| formula | space group | observed | functional | remark | result |
|---|---|---|---|---|---|
| tetragonal Zr3WO8 | P-4m2, tetragonal | - | PET-OMat-S (machine-learned potential) | - | elastic stiffness c44 56.92 GPa; max. Γ phonon freq. (computed cell) 648.8 cm⁻¹; ν_VRH 0.281; longitudinal wave speed c_L in a polycrystal 6.554 km s⁻¹; aggregate shear-wave velocity V_S 3.615 km s⁻¹; Debye temperature (elastic) 535.7 K |
| Tl2Te5 | I4/m | - | PBE+D3(BJ) | - | elastic stiffness c44 10.86 GPa; ν_VRH 0.229; longitudinal wave speed c_L in a polycrystal 2.360 km s⁻¹; aggregate shear-wave velocity V_S 1.399 km s⁻¹; Debye temperature (elastic) 141.4 K |
| Rb3PtO2 | P42/mnm | - | PBE | doubtful | elastic stiffness c44 4.68 GPa; ν_VRH 0.343; longitudinal wave speed c_L in a polycrystal 2.803 km s⁻¹; aggregate shear-wave velocity V_S 1.371 km s⁻¹; Debye temperature (elastic) 153.9 K |
| trigonal CrFeSb2 | P-3m1, trigonal | - | PET-OMat-S (machine-learned potential) | - | elastic stiffness c44 88.39 GPa; ν_VRH 0.212; longitudinal wave speed c_L in a polycrystal 4.520 km s⁻¹; aggregate shear-wave velocity V_S 2.733 km s⁻¹; Debye temperature (elastic) 338.0 K |
| rhombohedral HgZnSeTe | R3m, rhombohedral | - | Stillinger-Weber (force field) | - | elastic stiffness c44 20.04 GPa; ν_VRH 0.345; longitudinal wave speed c_L in a polycrystal 3.381 km s⁻¹; aggregate shear-wave velocity V_S 1.643 km s⁻¹; Debye temperature (elastic) 181.7 K |
| AgInTe2 | I-42d | longitudinal speed of sound = 3.12 km/s (at room temperature, by ultrasonic pulse-echo, on a polycrystal), transverse speed of sound = 1.504 km/s (polycrystal, 295 K, ultrasonic pulse-echo), Debye temperature = 156 K (chalcopyrite, calorimetric, 0 K value, low-temperature specific heat) | PBEsol | - | elastic stiffness c44 20.20 GPa; ν_VRH 0.353; longitudinal wave speed c_L in a polycrystal 3.258 km s⁻¹; aggregate shear-wave velocity V_S 1.552 km s⁻¹; Debye temperature (elastic) 162.0 K |
| rhombohedral Mg3ZnSn2Si2O12 | R3, rhombohedral | - | rigid-ion Morse (force field) | - | elastic stiffness c44 45.97 GPa; max. Γ phonon freq. (computed cell) 832.4 cm⁻¹; mixing energy relative to Zn2SnSiO6 and Mg2SnSiO6 in the R3 structure -1.433 meV atom⁻¹; ν_VRH 0.306; longitudinal wave speed c_L in a polycrystal 7.081 km s⁻¹; aggregate shear-wave velocity V_S 3.745 km s⁻¹ |
| α-ThSiO4 | - | - | r²SCAN | - | elastic stiffness c44 63.92 GPa; ν_VRH 0.347; longitudinal wave speed c_L in a polycrystal 6.226 km s⁻¹; aggregate shear-wave velocity V_S 3.014 km s⁻¹; Debye temperature (elastic) 423.7 K |
| InAlO3 | R3c | - | SevenNet-0 (machine-learned potential) | - | elastic stiffness c44 71.95 GPa; ν_VRH 0.284; longitudinal wave speed c_L in a polycrystal 6.722 km s⁻¹; aggregate shear-wave velocity V_S 3.692 km s⁻¹; Debye temperature (elastic) 558.5 K |
| tetragonal FePdSn4 | I422, tetragonal | - | SevenNet-0 (machine-learned potential) | - | elastic stiffness c44 7.44 GPa; max. Γ phonon freq. (computed cell) 155.9 cm⁻¹ |
| Al5PAs4 | R3m | - | PET-OMat-S (machine-learned potential) | - | elastic stiffness c44 36.37 GPa; ν_VRH 0.255; empirically predicted hardness H_V 6.198 GPa; longitudinal wave speed c_L in a polycrystal 6.091 km s⁻¹; aggregate shear-wave velocity V_S 3.494 km s⁻¹; Debye temperature (elastic) 406.4 K |
| rhombohedral MgZn4Te5 | R3m, rhombohedral | - | PET-OMat-S (machine-learned potential) | - | elastic stiffness c44 14.70 GPa; ν_VRH 0.309; longitudinal wave speed c_L in a polycrystal 3.520 km s⁻¹; aggregate shear-wave velocity V_S 1.851 km s⁻¹; Debye temperature (elastic) 197.2 K |
| VTaC2 | P4/mmm | - | SevenNet-l3i5 (machine-learned potential) | - | elastic stiffness c44 105.3 GPa; ν_VRH 0.294; longitudinal wave speed c_L in a polycrystal 7.140 km s⁻¹; aggregate shear-wave velocity V_S 3.857 km s⁻¹; Debye temperature (elastic) 587.4 K |
| tetragonal CoAl6 | I4/mmm, tetragonal | - | EAM (force field) | - | elastic stiffness c44 37.07 GPa; ν_VRH 0.322; longitudinal wave speed c_L in a polycrystal 6.128 km s⁻¹; aggregate shear-wave velocity V_S 3.139 km s⁻¹; Debye temperature (elastic) 417.3 K |
| hexagonal FeRu3 | P6_3/mmc, hexagonal | - | PET-OMat-S (machine-learned potential) | - | elastic stiffness c44 145.7 GPa; ν_VRH 0.246; longitudinal wave speed c_L in a polycrystal 6.432 km s⁻¹; aggregate shear-wave velocity V_S 3.731 km s⁻¹; Debye temperature (elastic) 525.2 K |
| rhombohedral CaHfO2F2 | R3m, rhombohedral | - | SevenNet-l3i5 (machine-learned potential) | - | elastic stiffness c44 76.01 GPa; ν_VRH 0.305; longitudinal wave speed c_L in a polycrystal 5.571 km s⁻¹; aggregate shear-wave velocity V_S 2.952 km s⁻¹; Debye temperature (elastic) 423.0 K |